First-principles data

Lu4SnTe4 (C2/m, monoclinic) by DFT (PBEsol) -> average volume per atom 30 Å³/atom
carbon disulphide (CS2) (Pbcn, orthorhombic) by HSE12s (remark: doubtful) -> electron effective mass 1.49 m_e
CaWMnP2 (I-4m2), +1% uniaxial strain along [100] by PBEsol+DMFT -> calculated E_gap 0.0 eV
Sc3IrZn2 (I4/mmm, tetragonal), I4/mmm atomic arrangement with 56% mixed pairs by DFT (PBEsol) -> average volume per atom 17 Å³/atom
AgGa4AlSe8 (P-42m, tetragonal) by DFT (r2SCAN) -> average volume per atom 25 Å³/atom
NaHO (P4/nmm, tetragonal) by rev-vdW-DF2 -> median photon energy hν for optical transitions 10.11 eV
CaIrP (Pmc2_1, orthorhombic) by PET-OMat-S (machine-learned potential) -> θD^el 275.6 K
2H-gallium(III) arsenide, under biaxial strain of -1.5% in the (11-20) plane by hybrid DFT (HSE06) (remark: doubtful: two programs disagree under PBEsol) -> electron effective mass 0.15 m_e; vs experimental value: unstrained GaAs (zinc blende, F-43m): electron mass = 0.067 m_e (literature value)
Zr4MoGa3 (I4/mcm, tetragonal), under 16 GPa by HSE12s -> average volume per atom 17 Å³/atom
CsCl3 (R-3m, rhombohedral) by DFT (PBEsol) -> electron effective mass 1.80 m_e
CdB2O4 (I4/m) by hybrid DFT (HSE06) -> mass per unit volume 4.436 g/cm^3, mean nearest-neighbour distance 1.584 Å, cell parameter a 6.051 Å, c lattice constant 4.049 Å, ⟨dNN⟩ (Cd site, 4-fold coordination) 2.227 Å
ScGaAl2O6 (P-3m1, trigonal), +3% strain applied along the [0001] axis by PBE0 -> calculated smallest direct gap 5.881 eV
C8H6N2O2Te4 (P-1) by DFT (r2SCAN) -> calculated E_gap 0.0 eV
BaSrGa4O8 (P1, triclinic) by hybrid DFT (HSE06) (remark: doubtful: it includes the strain energy of another functional's geometry) -> E_f -2.3 eV atom⁻¹
AuGaSeTe (R3m, rhombohedral) by r2SCAN+D3(BJ) (remark: doubtful: it includes the strain energy of another functional's geometry) -> E_f 0.0 eV atom⁻¹
1T-niobium diselenide by r2SCAN+D3(BJ) -> average DOS within approximately ±0.2 eV of the Fermi level 0.599 states/eV per atom, mean Fermi speed 4.552 10⁵ m/s, isotropic shear modulus μ (Hill approximation) 30.14 GPa, VRH-averaged elastic modulus E 73.45 GPa, E − E_2H 25.82 meV/atom, Hill-averaged Poisson ratio 0.218
Mg2TaO3 (P-3m1, trigonal) by DFT-LDA -> average DOS within approximately ±0.2 eV of the Fermi level 0.142 states/eV per atom
Zr2WC2 (P4/mbm, tetragonal) by LDA+SOC -> E_f -0.4 eV atom⁻¹
SbS2 (C2/m, monoclinic) by r2SCAN+D3(BJ) -> average volume per atom 24 Å³/atom
Al3As2Sb (P-3m1, trigonal) by DFT-LDA -> average DOS within approximately ±0.2 eV of the Fermi level 0.333 states/eV per atom
RuGaH6 (R-3, rhombohedral) by DFT (PBEsol) -> frequency of the lowest Γ-point optical mode (negative values denote imaginary frequencies) -655.5 1/cm
AgPbSeF (P4/nmm, tetragonal), +2% (001) biaxial strain, out-of-plane dimension fixed by r2SCAN+rVV10 -> calculated E_gap 1.4 eV
Ag5Li4 (I4/mmm, tetragonal) by PET-OMat-S (machine-learned potential) -> frequency of the lowest Γ-point optical mode (negative values denote imaginary frequencies) 49.42 1/cm
Ni2Cu3 (P-3m1, trigonal) by MACE-MPA-0 (machine-learned potential) -> average volume per atom 13 Å³/atom
TaMo2Se6 (Cm) by OFR2 -> average DOS within approximately ±0.2 eV of the Fermi level 0.387 states/eV per atom
Ce2Ir3PdSi4 (P-4m2, tetragonal), under 7.5 GPa by PET-OMat-S (machine-learned potential) -> average volume per atom 17 Å³/atom
Sn3Si3C4Ge2 (Cm, monoclinic), under biaxial strain of +1.6% in the (001) plane by DFT (r2SCAN) -> maximum distance from C to its first-shell neighbors 2.400 Å, out-of-plane strain ε⊥ for the (001) orientation -0.579 %
AgC5N6H3 (P2_1/c, monoclinic), +2.4% strain applied along the [001] axis by DFT (r2SCAN) -> length of lattice vector b 12.40 Å, c lattice constant 14.85 Å, mass per unit volume 2.606 g/cm^3, mean nearest-neighbour distance 1.292 Å, shortest H–neighbor distance in the first coordination shell 1.083 Å, maximum distance from H to its first-shell neighbors 1.086 Å; vs experimental value: AgC5N6H3 (P21/c): a = 3.546, b = 12.373, c = 14.679 Å (single crystal, single-crystal X-ray diffraction, on the paper's own axes)
LuCoPb (P6_3/mmc, hexagonal) by AM05 -> average DOS within approximately ±0.2 eV of the Fermi level 0.682 states/eV per atom
MoRu2Co (Pmm2, orthorhombic) by optB88-vdW (remark: doubtful: it includes the strain energy of another functional's geometry) -> E_f 0.0 eV atom⁻¹
BaPbGe2O6 (Fm-3m, cubic) by WC -> frequency of the lowest Γ-point optical mode (negative values denote imaginary frequencies) 39.21 1/cm
MgCN2 (R-3m) by vdW-DF-cx -> orientationally averaged effective hole mass (harmonic average) 1.213 m_e